r2SCAN+rVV10 run on layered hexagonal GaN doped with 25 cat% B, held flat, zero external stress, random alloy modelled by one Ga36B12N48 SQS (remark: not checked against measurements) finished: lattice parameter a = 3.059 Å, c lattice parameter = 5.230 Å
r2SCAN+rVV10 run on wurtzite-type AlN with calcium substituted on 8.33% and silicon on 8.33% of the cation sites, (0001) thin film under +2% biaxial strain, one quasirandom Al40Ca4Si4N48 supercell (remark: not checked against measurements) finished: lattice parameter a = 3.204 Å, c lattice parameter = 4.964 Å
GGA-PBEsol run on 8-formula-unit anatase TiO2 cell containing 1 Zn_Ti and 2 F_O, most stable ordering identified (P-42m), optimized at zero stress, undistorted anatase axes labeled so that a ≤ b (remark: not checked against measurements) finished: lattice parameter a = 3.799 Å, unit-cell dimension b = 3.799 Å, unit cell parameter c = 9.574 Å, Vf.u. = 34.54 Å³
r2SCAN+rVV10 run on zinc blende Al0.83Sc0.17N with Lu on 16.7% of the cation sites, stress-free, one quasi-random Al32Sc8Lu8N48 cell (remark: not checked against measurements) finished: lattice parameter a = 4.569 Å
DFT-LDA run on layered hexagonal Al0.75Sc0.25N doped with 16.7 cat% Ga, held flat, lattice-matched in plane to wurtzite (0001), biaxially strained by -3%, one SQS supercell (Al28Sc12Ga8N48) (remark: not checked against measurements) finished: lattice parameter a = 3.111 Å, c lattice parameter = 4.689 Å
DFT-LDA run on polar orthorhombic ZrO2 (space group Pca2_1) with 6.25% of the cations replaced by Ca and 6.25% by W, zero external stress, random alloy modelled by one Zr28Ca2W2O64 SQS (remark: not checked against measurements) finished: lattice parameter a = 5.210 Å, cell length b = 5.021 Å, c lattice parameter = 5.040 Å
r2SCAN+rVV10 run on oxygen-deficient Y-doped rutile TiO2 (2 Ti-site Y and 1 O vacancy in 8 f.u.), (110) film commensurately strained to a IrO2 substrate, minimum-energy configuration among those examined, Cm symmetry, ideal rutile axes ordered a ≤ b (remark: not checked against measurements; the rutile cell is partly reconstructed; for one orientation of the dopants) finished: lattice parameter a = 4.529 Å, unit-cell dimension b = 4.820 Å, unit cell parameter c = 3.167 Å, Vf.u. = 34.00 Å³, max. cell-angle deviation from 90° = 10.4 °
r²SCAN run on YCuSb2 (P4/nmm) finished: lattice parameter a = 4.269 Å, unit-cell parameter c = 10.030 Å [experimental value: a = 4.258, c = 9.893 Å (polycrystal, X-ray powder diffraction refinement)]
r2SCAN+rVV10 run on Hf0.5Zr0.5O2:Ce (Pca2₁, Ce on 6.25% of cation sites), (001) thin film under -2% biaxial strain, one quasirandom Hf15Zr15Ce2O64 supercell (remark: not checked against measurements) finished: lattice parameter a = 5.165 Å, cell length b = 4.965 Å, c lattice parameter = 5.163 Å
r2SCAN+rVV10 run on perovskite superlattice with SrTiO3 and CaTiO3 layered parallel to the (110) plane, 1 cation planes alternating with 1, at zero stress, P42mc space group, pseudo-cubic axes ordered a ≤ b (remark: not checked against measurements) finished: lattice parameter a = 3.845 Å, unit-cell dimension b = 3.845 Å, unit cell parameter c = 3.901 Å, Vf.u. = 57.69 Å³, mean interoctahedral B–X–B bond angle = 159.6 °
DFT-LDA run on polar orthorhombic ZrO2 (space group Pca2_1) with 6.25% of the cations replaced by Y and 6.25% by Ta, zero external stress, random alloy modelled by one Zr28Y2Ta2O64 SQS (remark: not checked against measurements) finished: lattice parameter a = 5.216 Å, cell length b = 5.024 Å, c lattice parameter = 5.039 Å
DFT-LDA run on rock salt Ga0.75Sc0.25N with Al on 16.7% of the cation sites, stress-free, one quasi-random Ga28Sc12Al8N48 cell finished: lattice parameter a = 4.229 Å
DFT-LDA run on Y-substituted Al0.67Sc0.33N in the zinc blende structure, with an Y cation site fraction of 2.08%, zero external stress, random alloy modelled by one Al31Sc16YN48 SQS (remark: not checked against measurements) finished: lattice parameter a = 4.513 Å
r²SCAN run on polar orthorhombic (space group No. 29) ZrO2 co-substituted with Al (6.25% of cation sites) and Y (6.25% of cation sites) plus compensating O-site vacancies (3.12% of O sites), zero external stress, random alloy modelled by one Zr28Al2Y2O62 SQS (remark: not checked against measurements; a more distorted form of the stress-free polar phase is lower) finished: lattice parameter a = 5.296 Å, cell length b = 5.082 Å, c lattice parameter = 5.102 Å
GGA-PBEsol run on perovskite-phase SrTiO3 with 1 indium and 1 tantalum co-substituted for titanium in every 4 formula units, most favorable arrangement found, cell and ions relaxed, space group P1, referred to pseudo-cubic axes a ≤ b ≤ c (remark: not checked against measurements) finished: lattice parameter a = 3.968 Å, unit-cell dimension b = 3.978 Å, unit cell parameter c = 3.982 Å, Vf.u. = 62.87 Å³, mean interoctahedral B–X–B bond angle = 163.2 °, max. cell-angle deviation from 90° = 0.2 °
DFT-LDA run on wurtzite AlN with Hf on 8.33% of the cation sites and C on 8.33% of the anion sites, zero external stress, random alloy modelled by one Al44Hf4C4N44 SQS (remark: not checked against measurements) finished: lattice parameter a = 3.158 Å, c lattice parameter = 4.905 Å
r²SCAN run on LaMgCu2 (P6_3/mmc) finished: lattice parameter a = 4.550 Å, unit-cell parameter c = 9.321 Å [experimental value: a = 4.67, c = 8.873 Å (ZrPt2Al type)]
DFT-LDA run on wurtzite GaN with Mg on 25% of the cation sites and Ti on 25% of the cation sites, stress-free, one quasi-random Ga24Mg12Ti12N48 cell (remark: not checked against measurements) finished: lattice parameter a = 3.231 Å, c lattice parameter = 5.119 Å
r²SCAN run on layered hexagonal AlN doped with 8.33 cat% Sc, held flat, zero external stress, random alloy modelled by one Al44Sc4N48 SQS finished: lattice parameter a = 3.329 Å, c lattice parameter = 4.174 Å
r2SCAN+rVV10 run on polar orthorhombic (Pca21) ZrO2 with La on 12.5% of the cation sites, Ce on 6.25% of the cation sites and compensating vacancies on 3.12% of the O sites, stress-free, one quasi-random Zr26La4Ce2O62 cell (remark: not checked against measurements; the polar phase is strongly distorted) finished: lattice parameter a = 5.295 Å, cell length b = 5.185 Å, c lattice parameter = 5.189 Å
r2SCAN+rVV10 run on oxygen-deficient Y-doped rutile TiO2 (2 Ti-site Y and 1 O vacancy in 24 f.u.), most stable ordering identified (P1), optimized at zero stress, undistorted rutile axes labeled so that a ≤ b (remark: not checked against measurements; the rutile cell can't hold a distortion that may lower it) finished: lattice parameter a = 4.637 Å, unit-cell dimension b = 4.644 Å, unit cell parameter c = 3.013 Å, Vf.u. = 32.41 Å³, max. cell-angle deviation from 90° = 2.2 °
DFT-LDA run on calcium-doped HfO2 in the polar Pca2_1 phase, Ca on 6.25% of cation sites with compensating V_O on 3.12% of O sites, (111) thin film under -2% biaxial strain, one quasirandom Hf30Ca2O62 supercell (remark: not checked against measurements) finished: lattice parameter a = 5.146 Å, cell length b = 4.946 Å, c lattice parameter = 5.012 Å
GGA-PBEsol run on perovskite SrZrO3 with 2 Ba for Sr in 8 formula units, one quasi-random cell, stress-free, space group P21/m, pseudocubic axes a ≤ b ≤ c (remark: not checked against measurements) finished: lattice parameter a = 4.105 Å, unit-cell dimension b = 4.111 Å, unit cell parameter c = 4.125 Å, Vf.u. = 69.61 Å³, mean interoctahedral B–X–B bond angle = 158.4 °, max. cell-angle deviation from 90° = 0.2 °
GGA-PBEsol run on layered hexagonal (held flat) GaN with Sc on 33.3% of the cation sites, with the dopants filling adjacent basal planes in turn, stress-free, Ga32Sc16N48 cell finished: lattice parameter a = 3.485 Å, c lattice parameter = 4.448 Å
GGA-PBEsol run on wurtzite Al0.75Sc0.25N with Ca on 2.08% of the cation sites and O on 2.08% of the anion sites, stress-free, one quasi-random Al35Sc12CaN47O cell (remark: not checked against measurements) finished: lattice parameter a = 3.237 Å, c lattice parameter = 5.003 Å
GGA-PBEsol run on Ga-doped wurtzite Al0.67Sc0.33N with Ga on 50% of cation sites, zero external stress, random alloy modelled by one Ga24Sc16Al8N48 SQS finished: lattice parameter a = 3.288 Å, c lattice parameter = 5.152 Å
GGA-PBEsol run on wurtzite AlN with Sr on 4.17% of the cation sites and Hf on 4.17% of the cation sites, stress-free, one quasi-random Al44Sr2Hf2N48 cell (remark: not checked against measurements) finished: lattice parameter a = 3.169 Å, c lattice parameter = 5.029 Å
GGA-PBEsol run on wurtzite AlN with Sr on 12.5% of the cation sites and Si on 12.5% of the cation sites, stress-free, one quasi-random Al36Sr6Si6N48 cell (remark: not checked against measurements) finished: lattice parameter a = 3.193 Å, c lattice parameter = 5.113 Å
HSE run on wurtzite GaN with Sr on 12.5% of the cation sites and Ti on 12.5% of the cation sites, stress-free, one quasi-random Ga36Sr6Ti6N48 cell (remark: not checked against measurements) finished: lattice parameter a = 3.302 Å, c lattice parameter = 5.278 Å
r2SCAN+rVV10 run on Gd-doped wurtzite GaN with Gd on 4.17% of cation sites, zero external stress, random alloy modelled by one Ga46Gd2N48 SQS (remark: not checked against measurements) finished: lattice parameter a = 3.204 Å, c lattice parameter = 5.204 Å
r²SCAN run on wurtzite GaN with Sc on 20.8% of the cation sites, stress-free, one quasi-random Ga38Sc10N48 cell finished: lattice parameter a = 3.256 Å, c lattice parameter = 5.211 Å
r²SCAN run on SiC (P63mc), 4H polytype finished: lattice parameter a = 3.076 Å, unit-cell parameter c = 10.073 Å